First-principles data

Within PET-OMat-S (machine-learned potential), Pd$_3$Ag$_3$Sn$_2$ (#25) (+2.25% shear deformation between [010] and [100]) is found to have an E$_{strained}$ − E$_{unstrained}$ of 0.690 meV/atom and a shear stress σ$_s$ of 0.550 GPa.

Within PET-OMAD-S (machine-learned potential), HfSiC$_2$ (#156) is found to have a formation energy from the elements of -0.06 eV/atom.

Within MACE-MPA-0+D3(BJ) (machine-learned potential), Hf$_3$TiS$_8$ (#115) (remark: without LO-TO splitting) is found to have a maximum zone-center phonon frequency (no LO-TO splitting) of 355 cm^-1.

Na$_3$PO$_4$ (#121) (using the Na$_3$VO$_4$ cell parameters) was studied in PBE, where its average electron effective mass equals 0.50 mₑ.

TaZrTi$_2$O$_8$ (#35) was studied in SevenNet-0 (machine-learned potential), where its formation energy from the elements equals -3.06 eV/atom.

FePdNi$_2$ (#160) (uniaxially strained by -3% along [0001]) was studied in PBEsol, where its total magnetic moment per atom equals 1.05 μ_B/atom.

Within PBEsol, face-centered cubic Sr is found to have a G$_H$ of 6.47 GPa, a Young's modulus (Voigt–Reuss–Hill average) of 16.59 GPa, an elastic constant C$_{11}$ of 16.05 GPa, an elastic constant C$_{12}$ of 11.05 GPa, an elastic constant C$_{44}$ of 11.97 GPa and a Voigt-Reuss-Hill Poisson ratio ν$_{VRH}$ of 0.282. When it is measured, the shear modulus is 6.1 GPa (fcc), the Young's modulus is 15.7 GPa (fcc, 300 K, annealed), the C11 is 14.7 GPa (single crystal, 298 K), the C12 is 12.04 GPa (from measured phonon spectra), the C44 is 9.9 GPa (from measured phonon spectra) and the Poisson's ratio is 0.28 (α (A1), 298 K).

Within LDA, WMoO$_4$ (#187) (-3% (0001) biaxial strain) is found to have a calculated E$_g$^dir of 1.550 eV.

LaZrBr2 (R3m) was studied in SCAN (remark: doubtful: the average over energy may be far from the value at the Fermi level itself, and can even change the other way), where its DOS near E$_F$ (about ±0.2 eV) equals 1.032 states/eV per atom.

Within PBE, TaNb$_2$C$_3$ (#71) (-3.6% (100) biaxial strain) is found to have a lattice parameter a of 3.247 Å, a b lattice parameter of 4.319 Å, a unit-cell parameter c of 9.168 Å, a density of 10.40 g/cc, a ⟨d$_{NN}$⟩ of 2.160 Å and a shortest bond length from Nb to its first coordination sphere of 2.160 Å.

C$_3$Hf$_3$N$_8$ (#44) was studied in PET-OMAD-S (machine-learned potential), where its formation energy from the elements equals -0.25 eV/atom.

tetragonal BaNi$_2$As$_2$ (+2.25% (001) biaxial strain) was studied in PBEsol, where its calculated band-gap energy equals 0.00 eV. Experimentally, unstrained BaNi2As2 (I4/mmm) has a band gap of 0 eV (metallic, no gap).

PbCdTe$_2$ (#140) (under an applied pressure of 4.5 GPa) was studied in PBE, where its cell volume per atom equals 27.9 Å^3/atom.

K$_3$RbSeO$_4$ (#160) was studied in MACE-MPA-0 (machine-learned potential), where its minimum optical phonon frequency ω$_{min}$ at the Γ point (imaginary modes negative) equals 29.11 cm^-1.

Within PBE+D3(BJ), a sheet of PbI2 (+1% biaxial strain in its plane) (remark: without LO-TO splitting) is found to have a maximum zone-center phonon frequency (no LO-TO splitting) of 123 cm^-1.

La$_2$RuAlO$_6$ (#123) was studied in CHGNet 0.3.0 (machine-learned potential), where its cell volume per atom equals 11.9 Å^3/atom.

FeOCl (#13) (uniaxially strained by -1% along [100]) was studied in rVV10, where its lattice parameter a equals 3.376 Å, its b lattice parameter equals 7.825 Å, its unit-cell parameter c equals 4.945 Å, its density equals 3.674 g/cc, its ⟨d$_{NN}$⟩ equals 2.067 Å and its shortest bond length from Cl to its first coordination sphere equals 2.366 Å. In the lab, unstrained FeOCl (Pmmn) shows a density of 3.606 g/cm³ (single crystal, X-ray density).

Within PBE, Ta$_3$VO$_8$ (#65) is found to have a cell volume per atom of 11.7 Å^3/atom.

Within PBEsol, ScGaN2 (R-3m) is found to have a lattice parameter a of 3.105 Å, a unit-cell parameter c of 14.75 Å, a density of 5.771 g/cc, a ⟨d$_{NN}$⟩ of 2.161 Å, a shortest bond length from Sc to its first coordination sphere of 2.200 Å and a longest center-to-vertex distance in the Sc coordination polyhedron of 2.200 Å.

Within GFN1-xTB (tight binding), WSSe (P-6m2) (P-6m2 order with 5% unlike pairs) is found to have a calculated E$_g$^dir of 1.789 eV. When WSSe (alloy, P63/mmc) is measured, the optical gap is 1.77 eV (1 layer, micro-photoluminescence peak).

Within PET-OMat-S (machine-learned potential), Fe$_3$Sb (#221) (remark: without LO-TO splitting) is found to have a maximum zone-center phonon frequency (no LO-TO splitting) of 248 cm^-1.

B$_2$TaNbO$_8$ (#119) (uniaxially strained by +1% along [110]) was studied in PBEsol (remark: doubtful: the result may have an error that comes from the set-up or the analysis), where its average electron effective mass equals 3.64 mₑ.

Within AM05, ScLuAl$_2$O$_6$ (#121) is found to have an average electron effective mass of 1.23 mₑ.

Within LDA (VWN), LiCuS (#194) (+3% (0001) biaxial strain) is found to have an orientationally averaged effective hole mass (harmonic average) of 0.235 mₑ.

CuRuRhNiAl4 (Pmm2) (+2.25% shear strain between [100] and [010]) was studied in LDA, where its DOS near E$_F$ (about ±0.2 eV) equals 0.463 states/eV per atom.

Within SevenNet-l3i5 (machine-learned potential), In$_3$PAs$_2$ (#44) is found to have a formation energy from the elements of -0.24 eV/atom.

Within HSE06@PBE, Ca$_2$In$_2$O$_5$ (#46) is found to have a calculated band-gap energy of 2.26 eV.

Within PBE, face-centered cubic Pd is found to have an elastic constant C$_{44}$ of 63.07 GPa. Experimentally, it has a C44 of 71.6 GPa (fcc).

Al$_3$AsSb$_2$ (#156) (-3% (10$\bar{1}$0) biaxial strain) was studied in PBEsol (remark: without LO-TO splitting), where its maximum zone-center phonon frequency (no LO-TO splitting) equals 371 cm^-1.

Within rev-vdW-DF2, AgLi$_7$O$_4$ (#8) is found to have a cell volume per atom of 9.4 Å^3/atom.

Within MACE-MPA-0 (machine-learned potential), InS (#140) (remark: without LO-TO splitting) is found to have a maximum zone-center phonon frequency (no LO-TO splitting) of 322 cm^-1. In the lab, InS (Pnnm) shows a highest zone-centre phonon of 317.6 cm⁻¹ (single crystal, 300 K, Raman scattering).

Within r2SCAN, TiTaSi$_2$ (#25) is found to have a DOS near E$_F$ (about ±0.2 eV) of 0.371 states/eV per atom and a mean Fermi speed of 6.778 10⁵ m/s.